When MgMn2NbO6 (space group P1) is calculated with CHGNet 0.3.0 (machine-learned potential), the lowest optical phonon at the zone centre (negative if imaginary) is 118.2 cm⁻¹. We ran BLYP on Ba3As2S8 (space group P-3m1) ((0001) biaxial strain, ε = +0.75%) and found that its mean electron mass is 0.41 electron masses. When Be8CoIrAl2 (space group P-4m2) (-1% uniaxial strain along [100]) is calculated with LAK, the mean electron mass is 0.39 electron masses. We ran GGA-PBEsol on orthorhombic cadmium diphosphide (at p = 3 GPa) and found that its hole mass (harmonic mean over directions) is 0.520 m_e. When Sn3Mo2SSe9 (space group P3m1) is calculated with r2SCAN+rVV10, the energy of formation is -0.39 eV per atom. When InAl4N2P3 (space group R3m) is calculated with r²SCAN, the lattice constant a is 3.647 Å, the lattice constant c is 44.83 Å, the density is 3.316 g/cm³ and the mean distance to the nearest neighbour is 2.108 Å. When MnAu2Ag6 (space group P-1) (uniaxial strain ε = -1% along [100]) is calculated with HSE, the net moment is 0.51 μB per atom. When NiZr4N5 (space group I4/m) is calculated with HSE, the calculated band gap is 0.00 eV. When Zn2Cd2S2SeTe (space group Amm2) is calculated with Stillinger-Weber (force field) (remark: without LO-TO splitting), the top optical phonon is 420 cm⁻¹. We ran r²SCAN on moissanite-6H (carborundum) (initial structure: P63mc) and found that its lowest optical phonon at the zone centre (negative if imaginary) is 147.0 cm⁻¹, its mean electronic relative permittivity is 6.607, its long-wavelength refractive index (mean over directions) is 2.571 and its birefringence (extraordinary less ordinary index) is 0.039. When it is measured, the electronic permittivity is 6.7 (6H, 300 K), the refractive index is 2.7 (6H) and the size of the birefringence is 0.043 (6-layer polytype, at 589 nm, Thibault's sodium-light value). When Ag3In2Sn3 (space group R-3m) is calculated with MACE-MPA-0 (machine-learned potential), the elastic constant C44 is 15.04 GPa, the Poisson's ratio (Hill average) is 0.411, the longitudinal speed of sound in a polycrystal is 2.748 km/s, the transverse speed of sound in a polycrystal is 1.067 km/s and the elastic Debye temperature is 125.2 K. When RuNi5Si6 (space group Pmm2) is calculated with mBEEF, the energy of formation is -0.44 eV per atom.